| Crystal | Space group | Theory | Result | expt. |
|---|---|---|---|---|
| β′-As2Te3 | P21/m | r2SCAN+D4 | bulk modulus 24 GPa | As2Te3 (C2/m): bulk modulus = 24 GPa (powder, high-pressure X-ray diffraction) |
| perovskite IrSrO3 | - | r²SCAN | net moment 0.20 μB/atom | - |